{"compound": "NpCo2Ge2", "space_group": "I4/mmm", "method": "DFT-LDA", "volume per atom [Å3/atom]": 14.8}
{"compound": "Sc5In3", "space_group": "Cmmm", "method": "GGA-PBEsol", "volume per atom [Å3/atom]": 22.1}
{"compound": "MgZrCo2", "space_group": "Fm-3m", "system": "+1.5% biaxial strain in the (110) plane", "method": "r2SCAN meta-GGA", "volume per atom [Å3/atom]": 14.6}
{"compound": "Ta5Nb4", "space_group": "I4/mmm", "system": "+3% uniaxial strain along [001]", "method": "r2SCAN meta-GGA", "volume per atom [Å3/atom]": 18.2}
{"compound": "Sr3AsClBr2", "space_group": "P4/mmm", "method": "MACE-MPA-0 (machine-learned potential)", "volume per atom [Å3/atom]": 34.8}
{"compound": "NpSbS", "space_group": "P4/nmm", "method": "PET-OMat-S (machine-learned potential)", "volume per atom [Å3/atom]": 23.5}
{"compound": "C10Cl8", "space_group": "P21/c", "method": "PBEsol+D3(BJ)", "volume per atom [Å3/atom]": 16.2, "experiment": "volume 17.53 Å³/atom (100 K, diffraction)"}
{"compound": "TiAlCu3", "space_group": "R3m", "system": "R3m order with 50% unlike pairs", "method": "GGA-PBEsol", "volume per atom [Å3/atom]": 13.3}
{"compound": "V2InO6", "space_group": "C2/m", "system": "+0.75% biaxial strain in the (001) plane", "method": "r2SCAN meta-GGA", "volume per atom [Å3/atom]": 11.5}
{"compound": "Pb4Cu4TeSSe4", "space_group": "P-1", "system": "+1.2% biaxial strain in the (100) plane", "method": "r2SCAN meta-GGA", "volume per atom [Å3/atom]": 24.0}
{"compound": "Co2Pt2Ni3", "space_group": "R-3m", "system": "-3.6% uniaxial strain along [1-100]", "method": "EAM (force field)", "volume per atom [Å3/atom]": 11.9}
{"compound": "Sc5MnPd4", "space_group": "P4/mmm", "system": "no spin", "method": "GGA-PBEsol", "volume per atom [Å3/atom]": 16.9}
{"compound": "SnSi2", "space_group": "I4/mmm", "method": "optB86b-vdW", "volume per atom [Å3/atom]": 19.6}
{"compound": "PtZnPb2O6", "space_group": "R3", "system": "R3 order with 47% unlike pairs", "method": "GGA-PBEsol", "volume per atom [Å3/atom]": 13.8}
{"compound": "OsCo5Ga6", "space_group": "Immm", "method": "GGA-PBEsol", "volume per atom [Å3/atom]": 12.0}
{"compound": "Cu2CoSn", "space_group": "F-43m", "method": "GGA-PBEsol", "volume per atom [Å3/atom]": 13.1}